First-principles data

Q: What does GGA-PBEsol give for ordered PbZr0.5Ti0.5O3 in P4/mmm, #123 (remark: without LO-TO splitting)?
A: The ω_max(Γ) is 741 cm^-1.

In the lab, unstrained SiC (3C (zinc blende), F-43m) shows a highest zone-centre phonon of 797.5 cm⁻¹ (292 K, FTIR reflectance).
Task: estimate the GFN1-xTB (tight binding) result for 3C-SiC in F-43m (-3% uniaxial strain along [110]) (remark: without LO-TO splitting).
Answer: ω_max(Γ) 715 cm^-1